DFT results

Calculations on orthorhombic CuGeO3 with HSE06 yield a computed minimum direct band gap of 3.95 eV. Experiment gives CuGeO3 (dehydrated dioptase type, R-3) a band gap of 3.47 eV (powder, 300 K, UV-VIS reflectance).
Calculations on H2 O3 Si2 in Ccc2 with HSE06 yield a computed minimum direct band gap of 8.52 eV.
With HSE06, we obtain for In3AlP4 in P-43m a computed minimum direct band gap of 2.01 eV and a computed Eg^SOC of 1.98 eV. In the lab, In3AlP4 (alloy, P63mc) shows a band gap of 2.05 eV (nanostructure, 300 K, cathodoluminescence).
Calculations on Cs3 K1 O4 S1 Te1 in R3m with HSE06 yield a computed minimum direct band gap of 3.06 eV, a theoretical density of 3.23 g cm⁻³ and an E_compound − E_competing phases of 29 meV/atom.
With HSE06, we obtain for CaLaLuO2F4 in P3m1 a computed minimum direct band gap of 6.27 eV.
With HSE06, we obtain for Nb1 Ni1 O6 Sr2 in I4/m a computed minimum direct band gap of 1.20 eV.
With HSE06, we obtain for Sb2 Sr4 Te1 in I-42d a computed minimum direct band gap of 2.00 eV and a computed Eg^SOC of 1.77 eV.
With HSE06, we obtain for O6 Ra4 Ti1 in I4/mmm a computed minimum direct band gap of 3.20 eV.
Calculations on Ba1 O4 Sc2 in C2/c with HSE06 yield a computed minimum direct band gap of 5.60 eV and a computed Eg^SOC of 5.59 eV.
With HSE06, we obtain for Mg1 O12 Rb2 Sb4 in R-3 a computed minimum direct band gap of 4.44 eV.
With r²SCAN+rVV10, we obtain for Ga2 Li3 O6 Tl1 in Cmc2_1 a computed minimum direct band gap of 1.42 eV.
Calculations on Ag1 O3 Sb1 in Pmma with HSE06 yield a computed minimum direct band gap of 1.86 eV and a computed Eg^SOC of 1.54 eV. Measurements on Ag1 O3 Sb1 (Fd-3m) find a band gap of 2.3 eV (powder, spectroscopic ellipsometry). Measurements on Ag1 O3 Sb1 (phase not stated) find a band gap of 2.58 eV.
With HSE06, we obtain for As1 Ca1 O8 P1 Th1 in I-4m2 a computed minimum direct band gap of 6.36 eV.
Calculations on 6H-perovskite Ba3NiRu2O9 with HSE06 yield a computed minimum direct band gap of 2.49 eV.
Calculations on TeO3 in R-3c with HSE06 yield a computed minimum direct band gap of 3.11 eV and a computed Eg^SOC of 3.08 eV. In experiments on TeO3 (R-3c), the band gap is 3.25 eV (VF3-type rhombohedral (phase I, beta-TeO3), powder).
With HSE06, we obtain for wurtzite MgSe a computed minimum direct band gap of 3.66 eV. In the lab, MgSe (zinc blende, F-43m) shows a band gap of 4.05 eV (300 K).
Calculations on Al1 Be1 Ga1 O4 in Imma with HSE06 yield a computed minimum direct band gap of 6.81 eV and a computed Eg^SOC of 6.80 eV.
With HSE06, we obtain for NbS3-I in P-1 a computed minimum direct band gap of 1.43 eV. Experimentally, NbS3 (type II, P21/m) has a band gap of 0.38 eV (Peierls gap 2Δ of the charge-density-wave state).
Calculations on NaBa3NbO6 in R-3c with HSE06 yield a computed minimum direct band gap of 4.64 eV and a computed Eg^SOC of 4.64 eV.
With HSE06, we obtain for Ba6 Co2 O18 Pb1 W3 in P-3m1 a computed minimum direct band gap of 3.38 eV.
Calculations on Cu2Mo4O13 in P-1 with HSE06 yield a computed minimum direct band gap of 1.75 eV.
With r²SCAN+U, we obtain for Mg1 O6 V2 in P-1 a computed minimum direct band gap of 3.60 eV.
Calculations on Be17 Ca12 O29 in F-43m with HSE06 yield a computed minimum direct band gap of 3.40 eV.
With PBEsol, we obtain for Ba3 O5 Ti1 in I4/mcm a computed minimum direct band gap of 2.70 eV.